YGe (P63/mmc), started as NiAs type by DFT (PBEsol) -> mean density of states in a window of roughly ±0.2 eV centred on E_F 0.834 states/eV per atom, average Fermi velocity 4.160 10⁵ m/s, energy difference ΔE with respect to the Cmcm phase 383.1 meV atom⁻¹
Cs4Au2PBi (Amm2, #38) by DFT (PBEsol) -> harmonic average of the effective mass of holes over crystal directions 0.865 m₀, median ħω of optical transitions 2.951 eV
BaAuBi (P63/mmc, #194) by PET-OMAD-S (machine-learned potential) -> atomic volume 32 Å³ per atom; vs expt.: volume = 31.84 Å³/atom (diffraction)
PuIr3B2 (P6/mmm, #191) by HSE12s -> net spin moment 0.9 μ_B/atom
In4BN2As3 (R3m, #160) by PET-OMAD-S (machine-learned potential) -> E_form 0.1 eV/atom
Ni7Pt2 (P-62m, #189) by MACE-MPA-0 (machine-learned potential) -> Hill-averaged shear modulus G_H 45.62 GPa, VRH Young's modulus 127.3 GPa, second-order elastic constant C11 279.9 GPa, second-order elastic constant C12 195.0 GPa, second-order elastic constant C13 128.0 GPa, second-order elastic constant C33 368.0 GPa
B4N3Sb (Amm2, #38), keeping the B4N3As lattice by WC -> mean density of states in a window of roughly ±0.2 eV centred on E_F 0.090 states/eV per atom
SrMoS4 (I41/amd, #141), +4.5% biaxial strain in (001), no Poisson relaxation by GLLB-SC -> CBM effective mass 0.84 m₀